cubic ordered Ga₀.₂₅Sc₀.₇₅N [P4̄3m] / PBEsol / volume 14 Å³/atom
Co2Ni2As3P [Pmm2], at 10 GPa / PET-MAD-S 1.6 (machine-learned potential) / volume 13 Å³/atom
trigonal TaVCrC [P3̄m1], under 12 GPa pressure / LDA / volume 11 Å³/atom
cubic BaZn [Pm3̄m] / PBEsol / volume 32 Å³/atom
rhombohedral ordered AlAs₀.₅Sb₀.₅ [R3m] / LDA / volume 25 Å³/atom
SiS2-type beryllium chloride, +2.4% isotropic strain within the (001) plane / LDA / volume 21 Å³/atom; vs measured: unstrained BeCl2 (Ibam): volume 22.58 Å³/atom (diffraction)
trigonal Sn₂Si₆C₇Ge [P3m1] / PET-MAD-S 1.6 (machine-learned potential) / volume 13 Å³/atom
orthorhombic Ta₂F [Fmmm] / PET-MAD-S 1.6 (machine-learned potential) / volume 16 Å³/atom
trigonal ordered GaTe₀.₂₅Se₀.₂₅S₀.₅ [P3m1], -2% uniaxial deformation along [11̄00] / PET-OMAD-S+D3(BJ) (machine-learned potential) / volume 22 Å³/atom
rhombohedral In₆GaSbAs₆ [R3m], under 1 GPa pressure / MACE-MPA-0 (machine-learned potential) / volume 29 Å³/atom
Pt3PdGeSi3 [Pm], -0.8% biaxial strain in the (001) plane / PBE / volume 16 Å³/atom
trigonal Sn₂C₃Si₃ [P3m1] / LDA / volume 16 Å³/atom
rock-salt zinc sulfide [Fm3̄m] / PBE / volume 17 Å³/atom; vs measured: ZnS (10-layer polytype, P63mc): volume 19.76 Å³/atom (diffraction)
monoclinic Sn₅Si₇ [Cm], +2% isotropic strain within the (001) plane / GFN1-xTB (tight binding) / volume 26 Å³/atom
orthorhombic MnCoNi₂ [Pmmm], -3.6% uniaxial deformation along [100] / PBEsol / volume 10 Å³/atom
cubic ZrRu₃C [Pm3̄m], under 6 GPa pressure / PET-OMat-S (machine-learned potential) / volume 13 Å³/atom
trigonal PbSi₂C₃ [P3m1] / PET-OMat-S (machine-learned potential) / volume 13 Å³/atom
tetragonal TaW₄GeSi₉ [I4mm], -1% isotropic strain within the (001) plane / PET-OMAD-S (machine-learned potential) / volume 14 Å³/atom
rhombohedral Mg₂TiGeO₆ [R3], +0.8% isotropic strain within the (0001) plane / MACE-MPA-0 (machine-learned potential) / volume 10 Å³/atom
orthorhombic ordered GeZr₀.₅Ti₀.₅O₃ [Pmm2] / SevenNet-0 (machine-learned potential) / volume 14 Å³/atom
orthorhombic Si₅CGe₄ [Imm2], +0.5% isotropic strain within the (001) plane / r2SCAN+rVV10 / volume 19 Å³/atom
rhombohedral ordered Mg₀.₅Hg₀.₅Te [R3m] / BLYP / volume 38 Å³/atom
SiGe [P21/m] / GFN1-xTB (tight binding) / volume 23 Å³/atom
InCuS [Pma2] / rVV10 / volume 24 Å³/atom